Computed values

Crystal, Space group, Case, expt., Functional, Cell volume per atom [Å^3/atom]
Cd3PtGa3Ge2, P-62m, -, -, CHGNet 0.3.0 (machine-learned potential), 20
La6HfSc2, "C2/m, No. 12", "ordered, space group C2/m, 67% unlike pairs", -, SevenNet-0 (machine-learned potential), 32
β-NaFeO2-type zinc germanium nitride, -, "ε_[100] = +2.25%, uniaxial", unstrained ZnGeN2 (Pna21): volume = 11.40 Å³/atom (diffraction), PBEsol, 12
B2Al4N3As3, "Cm, No. 8", -, -, r2SCAN, 15